Computed values

According to HSE06, MgZnS2 (Pmc21, No. 26) has a calculated VBM–CBM gap of 3.9 eV.
According to HSE06, K2InBiI6 (R3, No. 146) has a calculated VBM–CBM gap of 1.9 eV.
According to HSE06, Ag2Zn (I4/mmm, No. 139) has a calculated VBM–CBM gap of 0.0 eV.
At the HSE06 level, Pb2Hg3Te5 (I-4m2, No. 119) shows a calculated VBM–CBM gap of 0.8 eV.
According to DD-RSH-CAM, HfO2 (Pca21, No. 29) (-3% uniaxial deformation along [010], cell otherwise fixed) has a calculated VBM–CBM gap of 7.1 eV. Experimentally, unstrained HfO2 (phase not stated) has a band gap of 5.65 eV (indirect).
According to HSE06, Cd2TeS (P-4m2, No. 115) has a calculated VBM–CBM gap of 1.4 eV.
According to HSE06, GaAl2Sb3 (C222, No. 21) has a calculated VBM–CBM gap of 1.3 eV.
At the HSE06 level, LuRuIn5 (P4/mmm, No. 123) shows a calculated VBM–CBM gap of 0.0 eV.
According to HSE06, Zn2Si (P-3m1, No. 164) has a calculated VBM–CBM gap of 0.0 eV.
According to HSE06, ZnPbP2 (I-42d) (+1% biaxial strain in the (001) plane) has a calculated VBM–CBM gap of 0.5 eV.
According to HSE06, AgCuAl3 (I4mm, No. 107) has a calculated VBM–CBM gap of 0.0 eV.
According to LAK, KNaPb2Br6 (R3, No. 146) has a calculated VBM–CBM gap of 3.4 eV.
According to HSE06, Sn2O3 (R-3, No. 148) (+1.2% isotropic strain within the (0001) plane) has a calculated VBM–CBM gap of 3.2 eV.
According to HSEsol, WAl (P4/mmm, No. 123) (using the TiAl cell parameters) has a calculated VBM–CBM gap of 0.0 eV.
At the WC level, SrZn2P4 (I4/mmm, No. 139) shows a calculated VBM–CBM gap of 0.0 eV.
At the HSE06 level, Ca2CuSi (Fm-3m, No. 225) shows a calculated VBM–CBM gap of 0.0 eV.
According to N12-SX, Si5C (I-4m2) (+2.25% biaxial strain in the (001) plane, other dimensions held) (remark: doubtful) has a calculated VBM–CBM gap of 0.3 eV.
At the HSE06 level, RhNiAl2 (Fm-3m, No. 225) shows a calculated VBM–CBM gap of 0.0 eV.
At the HSE06 level, CdGa2Se4 (P-42m, No. 111) shows a calculated VBM–CBM gap of 1.9 eV. Measurements on CdGa2Se4 (I-4) find a band gap of 2.43 eV.
At the mBEEF level, WNb2Mo3 (Cmmm) shows a calculated VBM–CBM gap of 0.0 eV.
At the LDA level, K2CdSnS4 (I-42m) (+1.5% biaxial strain in the (110) plane) shows a calculated VBM–CBM gap of 2.1 eV. Experiment gives unstrained K2CdSnS4 (monoclinic) a band gap of 2.2 eV.
At the r²SCAN+D3(BJ) level, YAlC (Cmcm, No. 63) shows a calculated VBM–CBM gap of 0.0 eV.
According to r²SCAN+rVV10, InB3P4 (Cm, No. 8) has a calculated VBM–CBM gap of 0.0 eV.
At the HISS level, HfTiSnO6 (P312, No. 149) (pressurized to 1.5 GPa) shows a calculated VBM–CBM gap of 4.5 eV.
At the PBEsol+SOC level, NiVF6 (R-3, No. 148) (remark: not the ground state) shows a calculated VBM–CBM gap of 0.0 eV.
According to evGW@r²SCAN, NaLa2AgTe4 (P2/m, No. 10) has a calculated VBM–CBM gap of 2.1 eV.
According to r²SCAN+rVV10+SOC, Ba4Pb2BiAsSb2 (Pm) (remark: doubtful: the gap is so narrow that the bands may be crossed or inverted) has a calculated VBM–CBM gap of 0.1 eV.
According to r²SCAN+D3(BJ), InGa2NAs2 (Imm2, No. 44) has a calculated VBM–CBM gap of 0.0 eV.
At the HSEsol level, hexagonal MnCoGe (+2.4% isotropic strain within the (10-10) plane) shows a calculated VBM–CBM gap of 0.0 eV.
At the HISS+SOC level, Mo2SiGe3 (Amm2) shows a calculated VBM–CBM gap of 0.0 eV.
At the HISS level, CuGaSeTe (Cc, No. 9) shows a calculated VBM–CBM gap of 1.8 eV. As measured, CuGaSeTe (I-42d) has a band gap of 1.5 eV (film, optical transmittance and reflectance).
According to PBEsol+SOC, Si3GeSn2 (P3m1) has a calculated VBM–CBM gap of 0.0 eV.